First-principles data

Q: What does GGA-PBEsol give for tetragonal Zr2HgAl [P4/mmm, tetragonal]?
A: The atomic volume is 20 Å³ per atom.

Q: What does r²SCAN give for Ca2LiGa3Al4 [P-4m2]?
A: The unit-cell edge length a is 4.217 angstrom, the cell length c is 11.20 angstrom, the theoretical density is 3.372 g/cc and the average distance from each atom to its closest neighbor is 2.695 angstrom.

Task: estimate the HSE06+D3 result for trigonal SnPt2S4Se2 [P3m1, trigonal] ((0001) in-plane biaxial strain of +1.5%, no out-of-plane cell relaxation).
Answer: computed band gap 1.2 eV

Q: What does r²SCAN give for hexagonal Ni6CuGe [P-6m2, hexagonal]?
A: The average DOS within approximately ±0.2 eV of the Fermi level is 0.945 states/eV per atom, the spin polarisation in the vicinity of the Fermi level is -60.90 % and the largest atomic spin magnetic moment is 0.424 μ_B.

Task: estimate the AM05 result for T′-type La3Ni2O6.
Answer: computed band gap 0.0 eV

Q: What does MACE-MPA-0 (machine-learned potential) give for rhombohedral Cu6Pb [R-3m, rhombohedral]?
A: The atomic volume is 15 Å³ per atom.

Task: estimate the r2SCAN+D3(BJ) result for C10H4Br2N4S4 [P21/c] (at 1 GPa) (remark: without LO-TO splitting).
Answer: highest Γ-point phonon frequency 3239 cm⁻¹

Task: estimate the PET-OMat-S (machine-learned potential) result for RbCrI3 [C2/m].
Answer: atomic volume 40 Å³ per atom
In the lab, RbCrI3 (C2) shows a volume of 37.65 Å³/atom (diffraction).

Q: What does GGA-PBEsol give for triclinic ordered Na0.25Li0.75O [P-1, triclinic] (P-1 ordered phase, 44% dissimilar pairs) (remark: doubtful: the cells may differ in a second way, such as a distortion that only some of them made, so their differences needn't come from the stated change)?
A: The theoretical density is 2.213 g/cc and the average distance from each atom to its closest neighbor is 1.762 angstrom.

Task: estimate the GGA-PBEsol result for Ag3AsO3 [R3c] (+1.5% biaxial strain in the (0001) plane).
Answer: effective mass of electrons 1.30 m0

Task: estimate the PET-OMat-S (machine-learned potential) result for Mg2HgZnS4 [Cm] (+3% biaxial strain in the (010) plane, other dimensions held).
Answer: total energy per atom referenced to zero strain 15.99 meV atom⁻¹ and avg. in-plane stress (+ = tension) 3.468 GPa

Task: estimate the r²SCAN result for VGeO4 [Cmmm].
Answer: theoretical density 5.417 g/cc and average distance from each atom to its closest neighbor 1.895 angstrom

Q: What does SevenNet-l3i5 (machine-learned potential) give for tetragonal Ti3Fe4Ga [P4/mmm, tetragonal]?
A: The atomic volume is 13 Å³ per atom.

Task: estimate the MACE-MPA-0 (machine-learned potential) result for hexagonal LaPd3Ni2 [P6/mmm, hexagonal].
Answer: bulk elastic modulus 119 GPa

Q: What does AM05 give for cubic Pd3Mg7 [Im-3m, cubic] (using the Pd3In7 cell parameters) (remark: doubtful)?
A: The average DOS within approximately ±0.4 eV of the Fermi level is 0.388 states/eV per atom.

Task: estimate the SevenNet-l3i5 (machine-learned potential) result for monoclinic Cd2MgWO6 [P21/c, monoclinic].
Answer: G_Hill 58.89 GPa, Young's modulus E in the Hill approximation 154.1 GPa, maximum phonon frequency at Γ (simulation cell) 758.0 cm⁻¹, polycrystalline Poisson's ratio ν (Hill average) 0.308, longitudinal sound velocity vl (polycrystalline) 5.390 km/s and polycrystalline shear wave velocity 2.839 km/s

Task: estimate the GGA-PBEsol result for Co2Pd2Fe3 [I4mm].
Answer: total magnetic moment per atom 1.8 μ_B/atom

Task: estimate the GGA-PBEsol result for monoclinic ordered Bi2S0.5Se2.5 [C2/m, monoclinic].
Answer: atomic volume 29 Å³ per atom

Q: What does r²SCAN give for tetragonal ordered LiMg0.5Cd0.5Sb [P-4m2, tetragonal]?
A: The atomic volume is 25 Å³ per atom.

Q: What does PET-OMat-S+D3(BJ) (machine-learned potential) give for Cu2Al2SSe3 [P1]?
A: The G_Hill is 29.34 GPa, the Young's modulus E in the Hill approximation is 78.02 GPa, the polycrystalline Poisson's ratio ν (Hill average) is 0.329, the longitudinal sound velocity vl (polycrystalline) is 5.020 km/s, the polycrystalline shear wave velocity is 2.532 km/s and the Debye temperature ΘD from the average sound velocity is 309.3 K.

Q: What does r²SCAN give for tetragonal Gd2Zn2In [P4/mbm, tetragonal]?
A: The computed band gap is 0.0 eV.

Task: estimate the PBEsol+DMFT result for orthorhombic PtPdCo3 [Imm2, orthorhombic].
Answer: maximum long-time d-shell magnetic moment in the paramagnetic phase 1.303 μ_B, maximum equal-time d-shell moment 1.792 μ_B and quasiparticle mass enhancement 2.904

Q: What does PET-OMat-S+D3(BJ) (machine-learned potential) give for tetragonal Cs2TeCl2Br4 [I4/mmm, tetragonal]?
A: The G_Hill is 7.04 GPa, the Young's modulus E in the Hill approximation is 17.73 GPa, the elastic stiffness c11 is 23.68 GPa, the elastic stiffness c12 is 5.62 GPa, the elastic stiffness c13 is 8.13 GPa and the elastic stiffness c33 is 19.53 GPa.

Task: estimate the r2SCAN+rVV10 result for Ag2Sb2MnS6 [C2/m].
Answer: formation energy per atom -0.4 eV/atom

Q: What does r²SCAN give for orthorhombic Ru3Ni2GeSi4 [Amm2, orthorhombic] (using the Co3Ni2GeSi4 cell parameters)?
A: The average distance from each atom to its closest neighbor is 2.363 angstrom and the average nearest-neighbor distance at the 14-coordinate Ru site is 2.608 angstrom.

Task: estimate the HISS result for WC-type VC.
Answer: bulk elastic modulus 310 GPa

Q: What does GGA-PBEsol give for Rh3Ni3Ru2Al8 [P4/mmm]?
A: The bulk elastic modulus is 200 GPa.

Q: What does GGA-PBEsol give for cubic Mn3Si [Pm-3n, cubic]?
A: The atomic volume is 11 Å³ per atom.
Experimentally, Mn3Si (Fm-3m) has a volume of 11.67 Å³/atom (diffraction).

Task: estimate the HSE result for WTa3Te8 [P-6m2] (at 4 GPa).
Answer: average DOS within approximately ±0.4 eV of the Fermi level 0.431 states/eV per atom

Task: estimate the PET-MAD-S 1.6 (machine-learned potential) result for rhombohedral PdPbI6 [R-3m, rhombohedral] ((0001) plane strained biaxially by +0.75%).
Answer: total energy per atom referenced to zero strain 0.274 meV atom⁻¹ and avg. in-plane stress (+ = tension) 0.141 GPa

Task: estimate the r²SCAN result for tetragonal BaHfP2 [P4/nmm, tetragonal].
Answer: average DOS within approximately ±0.2 eV of the Fermi level 0.072 states/eV per atom

Q: What does HISS give for hexagonal Ni3Co [P63/mmc, hexagonal] ((0001) plane strained biaxially by +1.2%) (remark: doubtful: the run may have ended in a false, metastable or unconverged electronic or spin state)?
A: The average DOS within approximately ±0.2 eV of the Fermi level is 0.282 states/eV per atom, the spin polarisation in the vicinity of the Fermi level is -11.90 % and the largest atomic spin magnetic moment is 2.098 μ_B.
Experimentally, unstrained Ni3Co (alloy, Fm-3m) has an ordered moment of 1.9 μB (for Co, neutron diffuse scattering).